Calculated properties

When CaPdO₃ (P6₃/mmc) (under 4 GPa pressure) is calculated with r²SCAN-L, the direction-averaged hole mass mh (harmonic mean) is 2.116 m0.
When ZrMoSi (Pnma) (+1.5% biaxial strain in the (001) plane) is calculated with PET-OMat-S (machine-learned potential), the E_strained − E_unstrained is 7.995 meV per atom and the average in-plane stress (tensile positive) is 4.932 GPa.
We ran PET-OMat-S (machine-learned potential) on Ga₄Al₂P₃As₃ (Pm) (+1.2% axial strain in the [100] direction) and found that its average volume per atom is 22.4 Å3/atom.
When HgSnBi₂ (P4₂/mmc) is calculated with HSE06 (remark: doubtful: it includes the strain energy of another functional's geometry), the energy relative to the ordered Fm3̄m structure is -0.699 meV per atom.
We ran SCAN on Al₂TeSe₄ (C2/m) and found that its electron effective mass m* is 0.31 m0.
When Na5H4F (R-3m) is calculated with PET-MAD-S 1.6 (machine-learned potential), the lowest zone-center optical phonon frequency (negative if imaginary) is 75.43 cm-1.
When C₁₀H₆O₆ (C2/c) (under 1.5 GPa pressure) is calculated with r²SCAN+D3(BJ), the lattice parameter a is 12.52 angstrom, the lattice constant b is 6.482 angstrom, the lattice constant c is 9.894 angstrom, the ρ_calc is 1.856 g/cm³, the avg. NN distance rNN is 1.172 angstrom and the minimum first-shell coordination distance d_min of O is 1.013 angstrom. Measurements on C10H6O6 (C2/c) find a = 13.226, b = 6.747, c = 10.358 Å (296 K, X-ray diffraction, on the paper's own axes).
When Mg₅HgS₄Se₂ (P3m1) ((112̄0) biaxial strain, ε = -3%) is calculated with LAK, the optical absorption threshold at 10 per micron is 3.896 eV, the reflectivity at 589 nm is 15.96 %, the refractive index at 589 nm is 2.309, the Im(ñ) at 589 nm is 0.200, the refractive index at 193 nm is 2.985 and the Im(ñ) at 193 nm is 1.159.
We ran r2SCAN on Na₃Ag₃As₂ (R3̄m) (+1.2% axial strain in the [11̄00] direction) and found that its E_strained − E_unstrained is 0.249 meV per atom and its longitudinal stress in uniaxial tension (+) or compression (−) is 0.345 GPa.
We ran PET-OMat-S (machine-learned potential) on Rh₂CoPb (I4/mmm) (remark: without LO-TO splitting) and found that its highest optical phonon frequency at Γ is 185 cm-1.
When Co₄Pd₄PtNi₄ (I4/m) is calculated with PBEsol+DMFT, the computed VBM–CBM gap is 0.00 eV.
When ScGaO₃ (R3̄c) is calculated with HSE06, the computed VBM–CBM gap is 5.58 eV.